First-principles data

gadolinium cuprate in I4/mmm, no. 139 by PBEsol -> mean atomic volume 12.5 Å^3/atom [expt.: volume 12.75 Å³/atom (diffraction)]
Mg2Mn2S3Se in R3m, no. 160 by HSE06 (remark: not the ground state) -> mean atomic volume 23.5 Å^3/atom
ZrVS3Se in Pm, no. 6 by HSE06 (remark: doubtful) -> calculated bandgap energy 0.23 eV
InBi in C2/m by r2SCAN -> calculated bandgap energy 0.00 eV
FeCo7 in Pmmm, no. 47 by MEAM (force field) (remark: without LO-TO splitting) -> highest Γ-point phonon frequency 298 1/cm
SiO2 in P6322 by PBEsol -> average electron effective mass 0.57 m_e [expt.: SiO2 (amorphous): electron mass 0.5 m_e (film, tunnelling effective mass, thermally grown thin oxide, Fowler-Nordheim tunnelling)]
Sn5S6Te4 in P3m1, no. 156, -1.6% biaxial strain in the (0001) plane by rev-vdW-DF2 -> mean atomic volume 25.7 Å^3/atom
TaNb2Mo2W6 in Cm, no. 8, -3% biaxial strain in the (100) plane by HSE03 -> calculated bandgap energy 0.00 eV
NaBrF2 in R-3m, no. 166, at 5 GPa by SCAN+rVV10 -> average electron effective mass 0.75 m_e
Sn2Ge2C3 in R3m, no. 160 by r2SCAN -> volumetric mass density 5.981 g/cm^3, average nearest-neighbour interatomic distance 1.989 Å, a 3.210 Å, c-axis lattice parameter 78.14 Å, mean bond length between the C site and its 4 nearest neighbours 1.937 Å
silicon tetrabromide in I-43m, no. 217 by r2SCAN+D4 -> median of the energy distribution of optical transitions 9.415 eV
In4Cd3 in R-3m, at 3 GPa by mTASK (remark: doubtful) -> electronic DOS in a window of about ±0.2 eV centered on the Fermi energy 0.353 states/eV per atom
Ti2RuNiBi2 in I-42d, no. 122 by HSE06 -> mean atomic volume 19.0 Å^3/atom
alpha-tin selenide by r2SCAN+rVV10 -> bulk modulus B 29 GPa [expt.: bulk modulus 31.1 GPa (alpha-SnSe, GeS type, orthorhombic Pnma, synchrotron powder XRD in DAC)]
Ni5InCu4Bi2 in Cm, no. 8 by MACE-MPA-0 (machine-learned potential) -> formation energy per atom 0.09 eV atom⁻¹
GaSeF in C2/m, no. 12 by DSH -> calculated bandgap energy 3.89 eV
In3GaN4 in R-3m, no. 166, at 7.5 GPa by PBEsol -> mean atomic volume 11.4 Å^3/atom
C2H4N2Se2 in P21/c by HSE06+D3 -> calculated bandgap energy 2.64 eV
Pb2MgSnS4 in R-3m, no. 166 by PBEsol -> c44 46.84 GPa, Hill-averaged Poisson ratio 0.284, aggregate compressional wave velocity VP 4.163 km/s, transverse elastic wave velocity in the polycrystal 2.287 km/s, Debye temperature from elastic constants 266.2 K
Ti8Al4CN3 in P-3m1, no. 164 by PBEsol -> electronic DOS in a window of about ±0.4 eV centered on the Fermi energy 0.432 states/eV per atom
Ga4C2SSe in I-4, no. 82, on the lattice of Al4C2SSe by r2SCAN -> direction-averaged hole mass mh (harmonic mean) 0.316 m_e, G_Hill 70.32 GPa, Young's modulus (Voigt–Reuss–Hill average) 178.5 GPa, c11 195.4 GPa, c12 90.07 GPa
In6N4PAs in P3m1, no. 156 by N12 -> formation energy per atom 0.23 eV atom⁻¹
EuSrTi2O6 in I-42m, no. 121, at 2 GPa by PBEsol -> volume change -1.039 %
MnLi2SiTe4 in I-42m, no. 121, on the lattice of MgLi2SiTe4 by HSE06 -> direction-averaged hole mass mh (harmonic mean) 0.413 m_e, largest local magnetic moment (spin contribution) 4.472 μ_B
NbSi3C2Ge2 in P-4m2, no. 115 by PBEsol -> formation energy per atom 0.11 eV atom⁻¹
KNaZnCdSbAs in P3m1, no. 156 by PET-OMAD-S (machine-learned potential) -> c44 13.76 GPa, Hill-averaged Poisson ratio 0.216, aggregate compressional wave velocity VP 3.558 km/s, transverse elastic wave velocity in the polycrystal 2.141 km/s, Debye temperature from elastic constants 234.8 K
NiIr2Si2 in P-3m1, no. 164, on the lattice of RuIr2Si2 by HSE06 -> calculated bandgap energy 0.00 eV
A15 V3Co, +3% uniaxial strain along [110] by r2SCAN -> volumetric mass density 7.063 g/cm^3, average nearest-neighbour interatomic distance 2.376 Å, smallest first-neighbour distance of vanadium 2.298 Å, first-shell V bond distance (max.) 2.880 Å, avg. transverse strain εT -0.840 %
Hf2Pt2Co2ZnGa in P-4m2, no. 115, +1.5% uniaxial strain along [110] by TM -> total magnetic moment per atom 0.37 μB per atom
scheelite-type CaMoO4 in I41/a by vdW-DF2 -> mean atomic volume 13.9 Å^3/atom [expt.: volume 12.98 Å³/atom (diffraction)]
scandium pyrogermanate in P4_32_12, no. 96 by PBEsol -> lowest ω_opt(Γ) (< 0 if imaginary) 85.81 1/cm, average electronic part of the relative permittivity 4.250, directionally averaged long-wavelength refractive index 2.062, optical birefringence (extraordinary minus ordinary) -0.019 [expt.: Sc2Ge2O7 (C2/m): refractive index 1.847]
RbNaMgCdBi2 in Pmm2, no. 25 by r2SCAN -> formation energy per atom -0.47 eV atom⁻¹